When RuRhAs2 (space group Pmn21) is calculated with PBEsol, the bulk elastic modulus is 195 GPa.
We ran r2SCAN+rVV10 on chalcopyrite MgGeSb2 and found that its bulk elastic modulus is 46 GPa.
We ran r2SCAN on ordered Ba0.5Ca0.5SnGe (space group P-3m1) and found that its bulk elastic modulus is 45 GPa.
We ran r2SCAN on V3Zn2N (space group P4132) and found that its bulk elastic modulus is 210 GPa.
We ran PBEsol on Cr5Si3 (space group P63/mcm) and found that its bulk elastic modulus is 222 GPa.
When Ti3VN4 (space group P63/mmc) (no spin) is calculated with r2SCAN, the bulk elastic modulus is 304 GPa.
We ran r2SCAN on Co2PdPtGe2 (space group Amm2) and found that its bulk elastic modulus is 173 GPa.
When FeSb2 (iron diantimonide) (space group Pnnm) is calculated with r2SCAN, the bulk elastic modulus is 78 GPa. Experiment gives it a bulk modulus of 84 GPa (orthorhombic marcasite-type, high-pressure compression experiment).